Simulation summary

We ran r²SCAN+D3 on VKO$_3$ in Pbcm, no. 57 (remark: of the electrons alone, at long wavelengths) and found that its index of refraction (n) is 1.79 and its refractive index anisotropy (Δn) is 0.124. Experiment gives it a refractive index of 1.72 (at 589 nm, least principal value) and a size of the birefringence of 0.142. We ran r²SCAN+D3 on B2 RuSc and found that its mean atomic volume is 16.0 Å³ per atom. In the lab, it shows a volume of 16.43 Å³/atom (diffraction). We ran LC-ωPBE on VYO$_4$ in I4$_1$/amd, no. 141 (on the r2SCAN structure) and found that its calculated energy band gap is 9.96 eV. When it is measured, the band gap is 3.7 eV (phosphor host, Eu activated). We ran optB88-vdW on CsGdHgSe3 in Cmcm and found that its a-axis lattice constant is 4.310 Å, its lattice constant b is 15.859 Å and its unit-cell parameter c is 11.166 Å. Experiment gives CsGdHgSe3 (Cmcm) a = 4.238, b = 15.73, c = 11.011 Å (153 K, diffraction, on the paper's own axes).